First-principles data

[DFT-PBEsol] KVTe₂ (R3m): enthalpy of formation = -0.55 eV per atom
[PBE+D3(BJ)] Ta₂W₂S₅Te₃ (Cm) (remark: doubtful): N(E) within ~0.4 eV of EF = 0.442 states/eV per atom
[revPBE] ordered ReSe₀.₅Te₁.₅ (P3m1): calculated bandgap energy = 0.00 eV
[DFT-PBEsol] B2 NiGa (Pm3̄m): mean atomic volume = 11.9 Å³/atom [observed: volume = 12.02 Å³/atom (diffraction)]
[SCAN] MgTiO3 (P4mm), at 5 GPa: mean atomic volume = 11.6 Å³/atom [observed: MgTiO3 (R-3) at ambient pressure: volume = 10.26 Å³/atom (diffraction)]
[optB86b-vdW] VPt₃Se₈ (P3̄m1), +2% strain applied along the [11̄00] axis: net spin moment = 0.14 μB per atom
[DFT-PBE] V₆Fe₁₆Si₇ (Fm3̄m): lattice parameter along the a axis = 11.06 Å
[MS2] Y₂O₂Te (I4/mmm) (remark: doubtful: it includes the strain energy of another functional's geometry): enthalpy of formation = -3.16 eV per atom
[DFT-r2SCAN] eta2-AlCu (C2/m), +4.5% axial strain along [001] at fixed cross-section: N(E) within ~0.2 eV of EF = 0.205 states/eV per atom, uniaxial tensile stress (negative in compression) = 8.218 GPa
[DFT-r2SCAN] Ni2ZnCu (Fm-3m) (remark: doubtful): N(E) within ~0.2 eV of EF = 0.250 states/eV per atom
[DFT-PBEsol] Sr₂ZrSnO₆ (I4/m), ε_biax = -2.4% in the (100) plane: unit cell dimension c = 8.060 Å, density = 6.089 g/cm3, nearest-neighbor distance averaged over all atoms = 2.138 Å, minimum first-shell coordination distance d_min of Sn = 2.005 Å, longest center-to-vertex distance in the Sn coordination polyhedron = 2.063 Å, strain component in the direction normal to (100) = 1.962 %
[rev-vdW-DF2] HgSbNI₂ (Amm2): conduction-band effective mass = 0.83 m₀
[MACE-MPA-0 (machine-learned potential)] SnGe₂SiO₈ (Pmmm): isotropic shear modulus μ (Hill approximation) = 122.8 GPa, Young's modulus (Voigt–Reuss–Hill average) = 308.2 GPa, Hill-averaged Poisson ratio = 0.255, polycrystalline longitudinal elastic wave velocity vl = 8.023 km/s, polycrystalline transverse sound velocity = 4.603 km/s, ΘD (elastic) = 706.0 K
[PET-OMat-S (machine-learned potential)] CdCu₃SnSiO₈ (R3m), ε_biax = -2% in the (0001) plane: mean atomic volume = 11.5 Å³/atom
[PBE+D3(BJ)] ordered Sc₂Se₁.₅Te₁.₅ (P2/m) (remark: doubtful: the gap is so narrow that the bands may be inverted): orientationally averaged effective hole mass (harmonic average) = 0.238 m₀
[DFT-PBE] NaTiNBr (R3m), ε_biax = +2% in the (112̄0) plane, all other strains zero: calculated bandgap energy = 0.00 eV
[PET-OMat-S+D3(BJ) (machine-learned potential)] CaCH2O3Cl (C2/m), -1.5% biaxial strain in the (001) plane: E_strained − E_unstrained = 2.464 meV atom⁻¹, half-trace of the in-plane stress tensor (compression negative) = -2.281 GPa
[MACE-MPA-0+D3(BJ) (machine-learned potential)] In4GaAl2P7 (R3m) (remark: without LO-TO splitting): ω_max(Γ) = 444 cm-1
[DFT-PBE] SnGe₅ (C2/m), ε_biax = +1% in the (001) plane, all other strains zero: nearest-neighbor distance averaged over all atoms = 2.534 Å, minimum first-shell coordination distance d_min of Sn = 2.661 Å, longest center-to-vertex distance in the Sn coordination polyhedron = 2.696 Å
[DFT (LDA)] CdI2-type MgI₂, ε_biax = -1% in the (0001) plane: conduction-band effective mass = 0.41 m₀
[DFT-PBE] Ge₃Si₁₁ (Imm2), pressurized to 6 GPa: calculated bandgap energy = 0.41 eV
[rigid-ion Morse (force field)] ZrGeO₄ (Pmn2₁): lowest optical phonon frequency at Γ (imaginary shown as negative) = 95.44 cm-1
[DFT-PBEsol] HfMoNbN₃ (Imm2), pressurized to 16 GPa: lattice parameter along the a axis = 3.023 Å, lattice constant b = 4.316 Å, unit cell dimension c = 9.377 Å, density = 11.11 g/cm3, nearest-neighbor distance averaged over all atoms = 2.124 Å, ⟨d⟩ from the Mo site to its 6 NNs = 2.189 Å
[SCAN] WGeSi (Cmcm), -0.8% strain applied along the [100] axis: calculated bandgap energy = 0.00 eV